Simulation summary

According to SCAN, defect chalcopyrite mercury indium selenide has a lattice constant a of 5.903 Å and a lattice constant c of 11.656 Å. In the lab, it shows a = 5.764, c = 11.8 Å (defect chalcopyrite, 298 K). According to DFT (LDA), BiGeRbS₄ in P2₁/c has a calculated band gap of 1.62 eV. Experiment gives BiGeRbS4 (monoclinic) a band gap of 2.23 eV. According to BLYP, T′-Nd2CuO4 in I4/mmm has an energy of formation of -2.66 eV per atom. At the DD-r2SCANH with spin-orbit coupling level, NaO₁₀Te₄Y in P4₂/nbc (r2SCAN-optimized structure) shows a calculated least direct gap of 5.68 eV. At the vdW-DF-cx level, perovskite potassium zinc fluoride shows an elastic constant C33 of 132 GPa, an elastic constant C44 of 34.2 GPa and an elastic constant C66 of 34.2 GPa. As measured, KZnF3 (Pm-3m) has a C44 of 38.1 GPa. According to B3LYP, β-sodium borohydride in P4₂/nmc has an isotropic shear modulus of 8.56 GPa, an isotropic Young's modulus of 22.2 GPa and an isotropic Poisson's ratio of 0.298. According to PBE0, cubic hafnium(IV) nitride has a volume of 10.7 Å³ per atom. Experimentally, Hf3N4 (I-43d) has a volume of 10.75 Å³/atom (diffraction). According to HSE06, corrected for spin-orbit coupling, S₄TaTl₃ in I4̄3m has a calculated band gap of 2.77 eV. As measured, it has an optical gap of 2.6 eV (optical transmittance edge). At the HSEsol level, columbite-type nickel niobate shows a calculated band gap of 4.05 eV. Experiment gives it a band gap of 2.2 eV (columbite-type orthorhombic). At the MACE-MPA-0 (a learned potential that was trained on PBE), at its own relaxed structure and not DFT's level, CrB-type HfPt shows an energy of formation of -1.14 eV per atom. As measured, it has a formation enthalpy of -226 kJ/mol (experimental value quoted from Gachon et al.). At the DFT-r2SCAN level, LiNb₃O₈ (lithium triniobate) in P2₁/c (structure relaxed with r2SCAN+D4) (remark: of the electrons alone, at long wavelengths) shows a refractive index of 2.28 and a birefringence of 0.104. At the PBE+D3, under hydrostatic pressure level, ilmenite FeTiO3 in R-3 shows a bulk modulus of 191 GPa. Experimentally, FeTiO3 (R-3) has a bulk modulus of 177 GPa (ilmenite, single crystal, isothermal, K' assumed 4, diamond anvil cell XRD). According to optB88-vdW, PrNi5 in P6/mmm has a lattice constant a of 4.978 Å and a lattice constant c of 3.962 Å. When it is measured, a = 4.95, c = 3.97 Å (Zn5Ca type). According to r2SCAN+rVV10, B₈Cd₁₂Ge₁₇O₅₈ in P4̄ has an energy of formation of -1.94 eV per atom. At the RPBE level, KVO₃ (potassium metavanadate) in Pbcm shows a calculated band gap of 3.00 eV. Experimentally, it has a band gap of 3.1 eV (powder, 295 K, diffuse reflectance). According to DFT-PBE, C11b CuHf₂ has a lattice constant a of 3.181 Å and a lattice constant c of 11.192 Å. Experiment gives CuHf2 (I4/mmm) a = 3.17, c = 11.133 Å (MoSi2 type). At the PET-OMat (a learned potential that was trained on PBE), at its own relaxed structure and not DFT's level, CrB-type PdZr shows an energy of formation of -0.66 eV per atom. In experiments on PdZr (Cm), the formation enthalpy is -122.6 kJ/mol (high-temperature mixing calorimetry at 1400 K). According to optB86b-vdW, rock-salt NbC in Fm-3m has a lattice constant a of 4.473 Å. Measurements on it find a = 4.5 Å (fcc). At the vdW-DF-cx level, stibnite antimony trisulfide shows a bulk modulus of 33 GPa. Measurements on Sb2S3 (Pnma) find a bulk modulus of 27.2 GPa (300 K, synchrotron powder XRD). At the HSEsol level, pyrochlore lanthanum hafnate in Fd3̄m shows a highest phonon at Γ with LO-TO splitting of 775 cm⁻¹. According to DFT-r2SCAN, Ag₃CuS₂ in I4₁/amd has a volume of 18.4 Å³ per atom. As measured, Ag3CuS2 (I41/amd) has a volume of 18.41 Å³/atom (diffraction). According to MS2, wolframite-type nickel tungstate has an energy of formation of -1.84 eV per atom. Measurements on it find a formation enthalpy of -270.9 kcal/mol (298 K). According to DFT-r2SCAN, rock-salt silver bromide in Fm3̄m (structure from r2SCAN with the rVV10 vdW correction) has an electronic permittivity of 5.32. As measured, AgBr (Fm-3m) has an electronic permittivity of 4.6 (table mostly at 300 K). At the vdW-DF-cx level, ZnSeO₃ (zinc selenite) in Pbca shows a calculated band gap of 4.07 eV. According to HSE06+D3, GaS₉SbTb₄ in Aea2 has a volume of 20.9 Å³ per atom. As measured, it has a volume of 21.94 Å³/atom (293 K, diffraction). According to r2SCAN+D4, zinc-blende GaP in F-43m has an isotropic shear modulus of 58.5 GPa, an isotropic Young's modulus of 144 GPa, an isotropic Poisson's ratio of 0.234, an elastic constant C11 of 145 GPa, an elastic constant C12 of 63.0 GPa and an elastic constant C13 of 63.0 GPa. As measured, it has a shear modulus of 56 GPa (polycrystal, 298 K), a Young's modulus of 140 GPa, a Poisson's ratio of 0.307 (zincblende), a C11 of 140.5 GPa (cubic) and a C12 of 62 GPa. At the PBE+D3 level, chalcopyrite CdGeP2 in I-42d shows an electronic permittivity of 12.4. In experiments on CdGeP2 (I-42d), the electronic permittivity is 9.85 (chalcopyrite). According to DFT-PBEsol, rock-salt gadolinium nitride has an energy of formation of -1.71 eV per atom. As measured, it has a formation enthalpy of -331 kJ/mol, or -1.72 eV/atom (rock salt). According to DFT-PBEsol, LuPrSe₃ in Cmcm has a lattice constant a of 3.993 Å, a lattice constant b of 12.921 Å and a lattice constant c of 9.865 Å. Experiment gives LuPrSe3 (Cmcm) a = 4.005, b = 12.996, c = 9.865 Å (single crystal, 193 K, single-crystal X-ray diffraction, on the paper's own axes). According to DFT-PBE, C₂GeTi₃ in P6₃/mmc has an energy of formation of -0.85 eV per atom. According to r2SCAN+rVV10, corrected for spin-orbit coupling, demicheleite-(Cl) (BiSCl) in Pnma has a calculated least direct gap of 1.58 eV. As measured, it has a band gap of 1.89 eV (SbSI type). At the LAK level, Tl₂O₃ (thallium(III) oxide) in Ia3̄ (r2SCAN-optimized structure) shows a calculated band gap of 0.00 eV. In experiments on it, the band gap is 1.6 eV (avicennite).